w-aluminum nitride (+1% biaxial strain in the (0001) plane) was studied in DFT (PBE), where its out-of-plane strain ε_⊥ for the (0001) orientation equals -0.561 %.

Within PET-MAD-S 1.6 (machine-learned potential), matlockite-type CaFI [P4/nmm] (remark: without LO-TO splitting) is found to have a top zone-centre optical mode of 341 1/cm.

In the lab, LiH2N (tetragonal, I-4) at ambient pressure shows a = 5.034, c = 10.256 Å and a density of 1.18 g/cm³. tetragonal LiH2N (at 4 GPa) was studied in DFT (PBEsol), where its lattice parameter a equals 4.693 angstrom, its unit-cell edge length c equals 9.954 angstrom, its ρ equals 1.391 g/cc, its average nearest-neighbour interatomic distance equals 1.278 angstrom, its smallest first-neighbour distance of nitrogen equals 1.030 angstrom and its longest N–neighbour distance in the first coordination sphere equals 1.032 angstrom.

Within r2SCAN meta-GGA, the molybdenum tungsten oxide MoWO5 [Amm2] (remark: doubtful: it includes the strain energy of another functional's geometry) is found to have a formation energy per atom of -2.17 eV atom⁻¹.

Within PET-OMat-S (machine-learned potential), Ca3SeTe2 [P-6m2] (remark: without LO-TO splitting) is found to have a top zone-centre optical mode of 244 1/cm.

Within DFT-LDA, the W-Al-Ni compound W2AlNi [Pmm2] (at 8 GPa) is found to have a total DOS at the Fermi energy of 0.961 states/eV per atom and an average Fermi velocity of 2.712 10⁵ m/s.

PbGeBr2I2 [R-3m] was studied in DFT-LDA, where its effective mass of electrons equals 0.36 m_e.

Within DFT-LDA, the Nb-Ru-Ir-Co compound NbRuIrCo [Pmmm] is found to have a near-Fermi-level density of states (DOS, window half-width ≈ 0.2 eV) of 0.839 states/eV per atom and an average Fermi velocity of 4.160 10⁵ m/s.

Within HSEsol, a free-standing 2D crystal of tungsten ditelluride (+1% biaxial strain in its plane) is found to have a theoretical VBM–CBM gap of 1.52 eV.

Within DFT (PBE), InGa3Al2N6 [P3m1] (+0.75% biaxial strain in the (0001) plane) is found to have a volume of 12.2 Å³ per atom.

ordered In1.5Ga0.5O3 [R3] (+1.12% shear strain between [0001] and [11-20]) was studied in PBE+D3(BJ), where its theoretical VBM–CBM gap equals 1.11 eV.

As measured, LaZnPO (P4/nmm) has a band gap of 1.5 eV (approximate). LaZnPO [P4/nmm] was studied in GW (G0W0@PBEsol), where its theoretical direct gap E_g,dir equals 1.454 eV.

Within revPBE, cobalt aluminide [P-6m2] is found to have a near-Fermi-level density of states (DOS, window half-width ≈ 0.2 eV) of 0.636 states/eV per atom, an average Fermi velocity of 4.438 10⁵ m/s, a spin polarization around the Fermi energy of -26.23 % and a max. atomic spin moment m_s of 0.772 μB.

YNbO4 [P21] was studied in DFT (PBE), where its hole effective mass (harmonic mean over directions) equals 1.973 m_e.

In2PN [P-4m2] (at 2 GPa) was studied in PET-MAD-S 1.6 (machine-learned potential), where its volume equals 19.7 Å³ per atom.

the Ni-Co-Al compound Ni3Co3Al2 [P-6m2] (on the lattice of Ir3Co3Al2) was studied in DFT (PBEsol), where its average nearest-neighbour interatomic distance equals 2.558 angstrom and its average distance from the Ni site to its 12 nearest neighbors equals 2.616 angstrom.

ordered Hf0.4Zr0.6O2 [C2/m] was studied in DFT (PBE) (remark: doubtful), where its hole effective mass (harmonic mean over directions) equals 0.718 m_e.

When unstrained HfN (fcc, Fm-3m) is measured, a = 4.52 Å and the density is 13.84 g/cm³ (theoretical density). Within DFT (PBEsol), rock-salt hafnium nitride (+2.4% biaxial strain in the (111) plane) is found to have a lattice parameter a of 4.548 angstrom, a ρ of 13.61 g/cc, an average nearest-neighbour interatomic distance of 2.274 angstrom, a smallest first-neighbour distance of nitrogen of 2.274 angstrom, a longest N–neighbour distance in the first coordination sphere of 2.274 angstrom and an out-of-plane strain ε_⊥ for the (111) orientation of -2.158 %.

Within HSE06@PBE, GaAl2BP4 [Cm] is found to have a theoretical direct gap E_g,dir of 1.439 eV.

Within r2SCAN meta-GGA, Y2Mn2O7 [Fd-3m] is found to have a hole effective mass (harmonic mean over directions) of 1.708 m_e and a max. atomic spin moment m_s of 2.697 μB.

Within PET-OMat-S (machine-learned potential), PbHf2SiO8 [Imm2] is found to have a wavenumber of the lowest-lying optical phonon at the Brillouin zone centre (negative if imaginary) of 51.46 1/cm.

the yttrium palladium germanide YPd3Ge [P4mm] (+3% biaxial strain in the (001) plane) was studied in PET-MAD-S 1.6 (machine-learned potential), where its volume equals 18.9 Å³ per atom.

Within DFT (PBE), cesium titanium trichloride [P63/mmc] (-1.5% biaxial strain in the (0001) plane) (remark: doubtful: the k-mesh, or the interpolation on it, may be too coarse) is found to have a max. atomic spin moment m_s of 0.896 μB.

CuZnSe2 [Pmc21] (on the lattice of CuZnS2) was studied in DFT (PBEsol), where its near-Fermi-level density of states (DOS, window half-width ≈ 0.2 eV) equals 0.457 states/eV per atom.

ordered Si0.25Ge0.75 [P-4m2] was studied in DFT-LDA (remark: without LO-TO splitting), where its top zone-centre optical mode equals 401 1/cm.

Within PBEsol0, the lithium tantalum niobium oxide Li2TaNbO6 [R3] is found to have a theoretical direct gap E_g,dir of 5.697 eV.

Al4NP2As [R3m] was studied in r2SCAN meta-GGA, where its hole effective mass (harmonic mean over directions) equals 0.326 m_e.

When SiO2 (P42/mnm) is measured, the optical gap is 8.75 eV (single crystal, 290 K, optical absorption threshold). silica [Fd-3m] was studied in HSEsol, where its theoretical direct gap E_g,dir equals 7.172 eV.

Within DFT (PBEsol), the Ag-Pt-Cu compound AgPtCu [P3m1] is found to have a volume of 14.4 Å³ per atom.

Within SevenNet-l3i5 (machine-learned potential), NaBiOTe [P4/nmm] is found to have an elastic tensor component C11 of 87.44 GPa, an elastic tensor component C12 of 53.17 GPa, an elastic tensor component C13 of 31.89 GPa, an elastic tensor component C33 of 74.19 GPa and an elastic tensor component C44 of -0.78 GPa.

the titanium tin niobium telluride TiSnNbTe6 [Cm] was studied in PBE+D3(BJ), where its formation energy per atom equals -0.40 eV atom⁻¹.

Within DFT-LDA, SnGeS2 [P4mm] (remark: doubtful: the gap is so narrow that the bands may be inverted) is found to have a hole effective mass (harmonic mean over directions) of 0.381 m_e.